First-principles data

| Crystal | Symmetry | Case | Method | Result | measured |
|---|---|---|---|---|---|
| SnSiGe$_{2}$ | No. 8 | uniaxial [100] strain of -1% | PBE | energy relative to the unstrained cell 0.891 meV/atom; uniaxial stress, positive in tension -1.095 GPa | - |
| MoHf$_{2}$NbC$_{4}$ | No. 35 | - | MACE-MPA-0 (machine-learned potential) | lowest optical phonon at the zone centre (negative if imaginary) 73.97 cm⁻¹ | - |
| AlInZr$_{4}$N$_{2}$ | No. 187 | (0001) plane strained biaxially by -1% | PBEsol | strain normal to the (0001) plane 0.849 % | - |
| indium gallium zinc oxide (InGaZnO$_{4}$) | No. 160 | under +3.38% shear between [0001] and [1$\bar{1}$00] | PBEsol | mean distance to the nearest neighbour 1.984 Å; shortest distance from Ga to its first shell of neighbours 1.915 Å; longest distance from Ga to its first shell of neighbours 1.974 Å | - |
| GePb3C3Sn | Pm | +1% biaxial strain in the (100) plane | MACE-MPA-0 (machine-learned potential) | volume 21.4 Å³ per atom | - |
| B2 RuAl | Pm-3m | +1.2% biaxial strain in the (001) plane | PBE | volume 13.7 Å³ per atom | unstrained RuAl (Pm-3m): volume = 13.39 Å³/atom (diffraction) |
| HfSSe | P-3m1 | - | r2SCAN+rVV10 | calculated band gap 0.64 eV | - |
| zinc-blende CdTe | F-43m | - | GW (G₀W₀@PBE) | calculated smallest direct gap 1.284 eV | band gap = 1.43 eV (zincblende, 298 K) |